| Compound | Symmetry | System | Functional | Remark | Result | measured |
|---|---|---|---|---|---|---|
| HfCoNi2Si4 | Pm | - | PBEsol | - | cell volume per atom 12.8 Å³/atom | - |
| W₆TaTi | Pmmm, No. 47 | -0.8% biaxial strain in the (001) plane | AM05 | - | calculated bandgap energy 0.00 eV | - |
| HgKCl₃ | Pm3̄m, No. 221 | - | PBEsol | - | volumetric mass density 4.007 g cm⁻³; mean NN distance 2.834 angstrom; unit cell dimension a 5.234 angstrom; mean distance between the mercury site and the 6 closest atoms 2.617 angstrom | - |
| PbAgLa₂Si₂ | Imm2, No. 44 | - | PBEsol | - | formation energy -0.49 eV per atom | - |
| Zn₆S₃SeTe₂ | P3m1, No. 156 | -1.6% biaxial strain in the (0001) plane | Stillinger-Weber (force field) | - | energy relative to the unstrained structure 7.851 meV atom⁻¹; direction-averaged in-plane stress σ_ip (positive for tension) -3.427 GPa | - |
| Cs3As | Fm-3m | at 2 GPa | PBE | - | refractive index difference n_e − n_o 0.000 | - |
| tetragonal lead(II) titanate | - | - | PBEsol | without LO-TO splitting | ω_max(Γ) 653 cm-1 | highest zone-centre phonon = 794 cm⁻¹ (tetragonal, single crystal, A1(LO3) mode, Raman) |
| beta-stannous selenide | Cmcm, No. 63 | +2% biaxial strain in the (010) plane, other dimensions held | rev-vdW-DF2 | - | mean NN distance 2.728 angstrom; min. Se–1NN distance 2.728 angstrom; maximum distance from Se to its first-shell neighbors 3.083 angstrom | - |
| TaSi₂C₃ | P3m1, No. 156 | - | MACE-MPA-0 (machine-learned potential) | without LO-TO splitting | ω_max(Γ) 785 cm-1 | - |
| ordered Sc₀.₅Al₀.₅N | P3m1, No. 156 | - | PBE0 | - | calculated bandgap energy 5.10 eV | - |
| Ag5CuSn2 | Immm | - | PBE | - | calculated bandgap energy 0.00 eV | - |
| indium(II) telluride (InTe) | P6₃/mmc, No. 194 | - | r2SCAN+rVV10 | - | bulk modulus B 23 GPa | InTe (I4/mcm): bulk modulus = 28.7 GPa (high-pressure diffraction) |
| MoTiGe₂ | P6̄m2, No. 187 | - | optB88-vdW | - | near-Fermi-level density of states (DOS, window half-width ≈ 0.2 eV) 0.642 states/eV per atom; avg. Fermi velocity v_F 3.422 10⁵ m/s | - |
| Ca3PSb | Pmm2 | -0.75% biaxial strain in the (010) plane | r2SCAN+D3(BJ) | - | energy relative to the unstrained structure 0.827 meV atom⁻¹; direction-averaged in-plane stress σ_ip (positive for tension) -0.410 GPa | - |
| VMn₂BiO₇ | Cm, No. 8 | - | MACE-MPA-0 (machine-learned potential) | - | cell volume per atom 12.9 Å³/atom | - |
| barium titanium trisulfide (BaTiS₃) | Pm3̄m, No. 221 | - | LDA | - | formation energy -1.83 eV per atom | - |
| cesium trichlorotitanate(III) (CsTiCl₃) | P6₃/mmc, No. 194 | - | PBE | doubtful: the k-mesh, or the interpolation on it, may be too coarse | largest local spin magnetic moment μ_spin 0.895 μB | - |
| HgCd₅S₂Se₄ | P3m1, No. 156 | +2.4% biaxial strain in the (0001) plane | PET-OMAD-S (machine-learned potential) | - | cell volume per atom 27.8 Å³/atom | - |
| NaCl-type holmium monobismuthide | - | - | r2SCAN | not the ground state | cell volume per atom 31.7 Å³/atom | volume = 30.20 Å³/atom (diffraction) |
| Pt₃FeHf₂ | R3̄m, No. 166 | - | MACE-MPA-0 (machine-learned potential) | - | cell volume per atom 16.7 Å³/atom | - |
| delafossite copper aluminum dioxide | R3̄m, No. 166 | - | WC | - | cell volume per atom 9.9 Å³/atom | volume = 10.04 Å³/atom (diffraction) |
| scandium sesquioxide (Sc₂O₃) | R3̄c, No. 167 | at 4 GPa | PBEsol | - | cell volume per atom 11.3 Å³/atom | Sc2O3 (Ia-3) at ambient pressure: volume = 11.80 Å³/atom (diffraction) |
| Ni₆PtFe | P4/mmm, No. 123 | +3% uniaxial strain along [100], other dimensions held | EAM (force field) | - | energy relative to the unstrained structure 7.248 meV atom⁻¹; uniaxial stress (tension positive) 6.668 GPa | - |
| MoGeSi | Cmmm, No. 65 | +2.4% uniaxial strain along [001] | PBE | - | unit cell dimension a 4.630 angstrom; b-axis length 8.043 angstrom; c-axis lattice parameter 4.747 angstrom; volumetric mass density 7.389 g cm⁻³; mean NN distance 2.635 angstrom; min. Si–1NN distance 2.585 angstrom | - |
| In₂Zn₂CdO₆ | R3m, No. 160 | - | SevenNet-0 (machine-learned potential) | without LO-TO splitting | ω_max(Γ) 613 cm-1 | - |
| MoNbSe₄ | - | nanosheet, +1.5% biaxial strain in its plane | revPBE | - | near-Fermi-level density of states (DOS, window half-width ≈ 0.2 eV) 0.582 states/eV per atom | - |
| Li2TaPO6 | P4/m | at 8 GPa | PBE | - | ΔV/V_0 -3.945 % | - |
| VTaO₄ | P2₁/c, No. 14 | - | PET-OMat-S (machine-learned potential) | - | bulk modulus B 205 GPa | - |
| GeSi3O8 | C2 | - | PET-OMat-S+D3(BJ) (machine-learned potential) | - | cell volume per atom 14.0 Å³/atom | - |
| Sn₂LaNaO₆ | I4̄2m, No. 121 | - | PBEsol | - | unit cell dimension a 5.603 angstrom; c-axis lattice parameter 8.202 angstrom; volumetric mass density 6.388 g cm⁻³; mean NN distance 2.144 angstrom | - |
| gallium monotelluride (GaTe) | - | nanosheet | PBE+D3(BJ) | without LO-TO splitting | ω_max(Γ) 287 cm-1 | - |
| BiKO₂ | R3̄m, No. 166 | - | MACE-MPA-0 (machine-learned potential) | - | lowest ω_opt(Γ) (< 0 if imaginary) -74.99 cm-1 | - |